{"compound": "Ga3CuAs2Te2", "space_group": "Fmm2, no. 42", "method": "HSE06+D3", "volume [Å³ per atom]": 24.2}
{"compound": "V23ZrSc4Ge24", "space_group": "C2, no. 5", "method": "r2SCAN", "volume [Å³ per atom]": 15.3}
{"compound": "V16SnTi7O32", "space_group": "I-42m, no. 121", "method": "r²SCAN+U", "volume [Å³ per atom]": 11.2}
{"compound": "Ta2CSe2", "space_group": "P3m1, no. 156", "method": "vdW-DF-cx", "volume [Å³ per atom]": 16.9}
{"compound": "Ag3TeS", "space_group": "P21/c, no. 14", "method": "r²SCAN+rVV10", "volume [Å³ per atom]": 22.2}
{"compound": "Na2HgSiTe4", "space_group": "C2", "method": "r²SCAN+rVV10", "volume [Å³ per atom]": 32.3}
{"compound": "CoHfSi", "space_group": "Pnma, no. 62", "method": "r2SCAN", "volume [Å³ per atom]": 14.3}
{"compound": "TlSc4Se3", "space_group": "Cmmm", "method": "r2SCAN", "volume [Å³ per atom]": 21.7}
{"compound": "Ni5Rh6", "space_group": "P-1", "method": "r²SCAN+rVV10", "volume [Å³ per atom]": 12.4}
{"compound": "Mn8Ge", "space_group": "Fmmm, no. 69", "method": "r2SCAN", "volume [Å³ per atom]": 14.8}
{"compound": "MgZn4S5", "space_group": "P3m1", "method": "r2SCAN", "volume [Å³ per atom]": 20.2}
{"compound": "ZrIr2", "space_group": "Fd-3m", "measured": "volume = 16.61 Å³/atom (diffraction)", "method": "r2SCAN", "volume [Å³ per atom]": 16.8}
{"compound": "TiPb3O6", "space_group": "C2/m, no. 12", "method": "r²SCAN+rVV10", "volume [Å³ per atom]": 13.4}
{"compound": "BeNiP", "space_group": "Pnma, no. 62", "method": "r2SCAN", "volume [Å³ per atom]": 11.4}
{"compound": "PdV23Sc4Ge24", "space_group": "C2, no. 5", "method": "r2SCAN", "volume [Å³ per atom]": 15.2}
{"compound": "Y2CTe", "space_group": "P63/mmc, no. 194", "method": "r2SCAN", "volume [Å³ per atom]": 22.5}